When TiTbSi (P4/nmm) is measured, the volume is 20.44 Å³/atom (diffraction). We ran DFT (r2SCAN) on TiTbSi (P4/nmm, no. 129) and found that its volume is 20.8 Å³/atom.